Computed values

| Formula | Symmetry | Case | Theory | Remark | Result | measured |
|---|---|---|---|---|---|---|
| Y4SiC2 | Cmcm | - | r2SCAN+rVV10 | - | computed band gap 0.00 eV | - |
| Pt$_7$Ho(111) | Fm$\bar{3}$m | - | r2SCAN | on the HoPt3 side of (111), next to Ho and Pt | barrier to splitting adsorbed N2 in r2SCAN 2.88 eV; barrier to splitting gaseous N2 in r2SCAN 2.52 eV; energy of N2's fragments side by side in r2SCAN 2.33 eV; transition-state energy for splitting N2 in r2SCAN 2.522 eV | - |
| Ir$_3$GdB$_2$ | P6/mmm | - | r2SCAN | - | bulk modulus 262 GPa | - |
| chalcopyrite copper aluminum diselenide | - | - | an optimally tuned hybrid (PBE-based) | - | tuned share of exact exchange at short range 27.4 %; spread of the Wannier function that it's tuned on 3.21 Å² | - |
| Y$_2$Ge | Pnma | - | r2SCAN | - | bulk modulus 67 GPa | - |
| W$_7$RuS$_{16}$ | Cm | - | HSE06+D3 | - | net moment 0.00 μB per atom | - |
| Bi$_2$Ge$_3$Se$_6$ | R3m | - | r2SCAN+rVV10 | - | density 6.52 g/cm³; energy above competing phases 78 meV/atom; cohesive energy 3.30 eV/atom; states at Fermi level 0.16 per eV per atom | - |
| In$_3$Pd$_2$Y$_3$ | Cmcm | - | r2SCAN | - | density 7.22 g/cm³; energy above competing phases 79 meV/atom; cohesive energy 4.23 eV/atom; states at Fermi level 0.76 per eV per atom | - |
| La5PdSe4 | I4/m | (310) surface, slab: large | the study of adsorption in BEEF-vdW (on RPBE's structures) | - | spread of the adsorption energy of O over BEEF-vdW's ensemble 0.35 eV; spread of the adsorption energy of CO over BEEF-vdW's ensemble 0.21 eV; spread of the adsorption energy of O less that of CO over BEEF-vdW's ensemble 0.31 eV | - |
| Nb3Ni | Fm-3m | (110) surface | RPBE | - | adsorption energy of OH by RPBE -1.44 eV | - |
| Bi$_4$Pt$_4$Ba$_3$ | C2/m | - | r2SCAN | - | density 10.39 g/cm³; cohesive energy 4.23 eV/atom; states at Fermi level 0.503 per eV per atom | - |
| GaO(CH$_4$N$_2$)(CH$_4$PO$_3$N$_2$)(CH$_5$PO$_3$N$_2$)$_2$(OH)$_2$ | P1 | - | r2SCAN+rVV10 | - | bulk modulus 26 GPa | - |
| Ag$_2$Ba$_3$S$_4$ | C2/m | V$_\text{S}^{×}$, S-rich | r2SCAN | - | defect formation energy 3.05 eV | - |
| Zr$_5$Te(001) | C2/m | - | r2SCAN | - | surface energy 1.03 J/m² | - |
| InGeTe$_3$ | P$\bar{3}$1m | - | r2SCAN | - | density 5.64 g/cm³; energy above competing phases -22 meV/atom; cohesive energy 2.89 eV/atom | - |
| potassium yttrium pyrophosphate (KYP$_2$O$_7$) | Cmcm | - | HSE06 | - | computed least direct gap 7.11 eV; computed band gap with spin-orbit coupling 7.11 eV | - |
| B2 nickel monoaluminide | Pm$\bar{3}$m | - | r2SCAN | - | volume 11.7 Å³ per atom | volume = 11.96 Å³/atom (diffraction) |
| SnCd$_7$Mg$_8$Te$_4$Se$_{12}$(210) | P1 | - | r2SCAN | - | surface energy 0.36 J/m² | - |
| Ga$_2$ErSm$_2$(210) | P4/mbm | - | r2SCAN | - | surface energy 1.30 J/m² | - |
| Zn$_2$Ir$_2$La(112) | I4/mmm | - | learned potential, on a structure that it relaxed and DFT didn't | - | adsorption energy of H by a learned potential, on a structure that it relaxed and DFT didn't -0.57 eV | - |
| silica (SiO$_2$) | I$\bar{4}$2d | - | an optimally tuned hybrid (PBE-based) | - | computed excess of the least direct gap over the band gap, by the optimally tuned hybrid 0.00 eV; tuned share of exact exchange at short range 39.7 %; spread of the Wannier function that it's tuned on 1.29 Å² | - |
| Al$_3$Ni$_4$Li(001) | P4/mmm | no spin | r2SCAN | - | work function 2.43 eV | - |
| Mo$_{11}$IrHf$_6$O$_{48}$ | Cm | - | HSE06 | - | computed band gap 1.98 eV | - |
| AgTbBaS$_3$ | C2/m | - | HSE06 | 4f moments left out | net moment 0.00 μB per atom | - |